First-principles data

K2Ga2As2O7 (space group #164) | r²SCAN+rVV10 | volume 16.9 Å³ per atom
ThTe5 (space group #124) | r²SCAN+rVV10 | volume 35.6 Å³ per atom
Zr3InN (space group #74) | GGA-PBEsol | volume 17.8 Å³ per atom
Ni3Pd3Ge2As (space group #189) | r²SCAN | volume 13.4 Å³ per atom
HgGe(BO3)2 (space group #148) | r²SCAN | volume 10.0 Å³ per atom
MnVN2 (space group #123) | r²SCAN | volume 9.1 Å³ per atom
CaIn2S4 (space group #164) | DFT-LDA | volume 24.3 Å³ per atom [experimental value: CaIn2S4 (Fd-3m): volume = 22.33 Å³/atom (diffraction)]
Mg2HgIn2 (space group #139) | r²SCAN+rVV10 | volume 22.3 Å³ per atom
SrCaPd10H (space group #65) | r²SCAN+rVV10 | volume 16.9 Å³ per atom
2H-MoSeS (space group P63mc) | r²SCAN | volume 20.2 Å³ per atom
YTl3O (space group #129) | r²SCAN+rVV10 | volume 23.9 Å³ per atom
α-TiNBr (space group Pmmn) | DFT-LDA | volume 17.3 Å³ per atom [experimental value: volume = 18.26 Å³/atom (diffraction)]
Y2N (space group #141) | r²SCAN | volume 20.9 Å³ per atom
TaO(AsO4) (space group #62) | GGA-PBEsol | volume 14.1 Å³ per atom
orthorhombic CaBr2 | r²SCAN | volume 33.0 Å³ per atom [experimental value: volume = 32.74 Å³/atom (diffraction)]
β-SrCN2 | GGA-PBEsol | volume 16.9 Å³ per atom [experimental value: volume = 17.12 Å³/atom (293 K, diffraction)]
RbYTe2 (space group #194) | HSE | volume 37.6 Å³ per atom
1T-TiSe2 (space group #164) | optB86b-vdW | volume 21.4 Å³ per atom [experimental value: volume = 21.80 Å³/atom (diffraction)]
KTiO(BO3) (space group #143) | r²SCAN | volume 13.0 Å³ per atom
Pb2InSe2Br (space group P3m1) | r²SCAN+rVV10 | volume 30.8 Å³ per atom
ScTa2C2N (space group #129) | r²SCAN+rVV10 | volume 11.1 Å³ per atom
Na2VO2(BO3) (space group #6) | r²SCAN | volume 11.2 Å³ per atom
Na2TiMoO6 (space group #146) | HSE | volume 12.2 Å³ per atom
BaGaGeH (space group #156) | r²SCAN | volume 21.3 Å³ per atom
MoFeP (space group Pnma) | r²SCAN | volume 11.9 Å³ per atom
CuNbO3 (space group #12) | r²SCAN+rVV10 | volume 13.3 Å³ per atom [experimental value: volume = 13.54 Å³/atom (diffraction)]
BaPb3Cl8 (space group #139) | r²SCAN+rVV10 | volume 29.1 Å³ per atom
LiW2O6 (space group #71) | r²SCAN | volume 11.4 Å³ per atom
K2SrO2 (space group Ibam) | HSE | volume 22.9 Å³ per atom
Bi4Po3 (space group #166) | optB86b-vdW | volume 36.0 Å³ per atom
IrO2 (space group #164) | GGA-PBEsol | volume 12.8 Å³ per atom [experimental value: IrO2 (P42/mnm): volume = 10.68 Å³/atom (diffraction)]
AcRuSi (space group #129) | r²SCAN | volume 23.8 Å³ per atom